DFT results

Crystal; Space group; Case; Theory; Calculated VBM–CBM gap [eV]; measured
Ru₄Ir₄Ni (100) surface; I4/mmm, tetragonal; film thickness 8.0 Å; HSE12s; 0.0; -
BaNCOI; Pnma; (001) surface, 17.7 Å film; HSE12s; 5.0; -
CaMgTi₄O₈; Amm2, orthorhombic; -; DFT-r2SCAN; 0.0; -
CsRbHOCl; Cm; (010) surface, 10.8 Å film; HSEsol; 3.3; -
SrAuAs; P63/mmc; (11-20) surface, 8.9 Å film; DFT-r2SCAN; 0.6; -
YbPdBi (110) surface; F4̄3m, cubic; film thickness 7.0 Å; DFT-HSE06; 0.0; -
ScBiS₃ (100) surface; P2₁/m, monoclinic; film thickness 6.1 Å; HISS+SOC; 2.0; -
PtAg₃ (100) surface; I4/mmm, tetragonal; film thickness 8.1 Å; DFT-HSE06; 0.0; -
TaNi₂Al₃ (110) surface; P4/mmm, tetragonal; film thickness 6.1 Å; DFT-HSE06; 0.0; -
MgGeN₂ (110) surface; I4̄2d, tetragonal; film thickness 6.6 Å; DFT-PBEsol; 1.7; MgGeN2 (Pna21): band gap 4.28 eV (film, optical transmittance)
Ti₃B₄ (100) surface; Immm, orthorhombic; film thickness 6.0 Å; DFT-r2SCAN; 0.0; -
LiVF₄ (010) surface; Cmmm, orthorhombic; film thickness 10.0 Å; WC; 0.0; -
CoCuAl (100) surface; P2₁/m, monoclinic; film thickness 15.4 Å; DFT-PBEsol; 0.0; -
CdZnSe₂ (100) surface; Pmn2₁, orthorhombic; film thickness 6.2 Å; DFT-HSE06; 2.9; bulk CdZnSe2 (alloy, F-43m): band gap 2.1 eV (experimental value quoted from Adachi's 2009 compilation)
Ag₂CuInSe₄ (100) surface; I4̄2m, tetragonal; film thickness 10.7 Å; DFT-PBEsol; 0.0; -
TiRu₅Al₄; P4/mmm, tetragonal; -; DFT-HSE06; 0.0; -
CoPd₂ (001) surface; Immm, orthorhombic; film thickness 16.2 Å; BLYP; 0.0; -
In3AlGaP2As3; Pm; -; MGGAC; 1.4; -
TiVMoCo; F-43m; -; DFT-HSE06; 0.0; -
Mo3S2Se3Te; Cm; sheet, 1 layer; HSE06+D3(BJ); 1.9; -
MgZr₄Rh₅ (110) surface; P4/mmm, tetragonal; film thickness 9.2 Å; DFT-HSE06; 0.0; -
Cs₂Li₃Br₅; C2/m, monoclinic; -; DFT-HSE06; 5.6; -
Zr₃TaN₂ (100) surface; Cmcm, orthorhombic; film thickness 11.4 Å; DFT-PBEsol; 0.0; -
Cs₂Hg₂Br₂I₃Cl; Pm, monoclinic; -; HSE12; 3.5; -
Hf₂Si (101̄0) surface; P6̄2m, hexagonal; film thickness 18.8 Å; DFT-HSE06; 0.0; -
HgS; C2, monoclinic; -; HSE06+D3(BJ); 2.0; HgS (cinnabar (alpha), P3121): band gap 2.1 eV (direct)
Mn3Zn2Ga2; C2/m; (100) surface, 9.0 Å film; DFT-HSE06; 0.0; -
RbTiSe₂; -; (001) surface slab, around 8 Å in thickness, indices relative to the ordered structure's axes, outermost Se exchanged for Te; DFT-HSE06; 1.3; -
Ag2TcI6; R-3; -; vdW-DF3-opt1; 0.0; -
ZnCdHg3S2Te3; Pm; -; PBE0-1/3; 0.4; -
B1 InAs; -; -; DFT-HSE06; 0.0; InAs (phase not stated): band gap 0.36 eV (300 K, thermal band gap)
MgZn₅STe₂Se₃; Pm, monoclinic; -; GLLB-SC; 2.0; -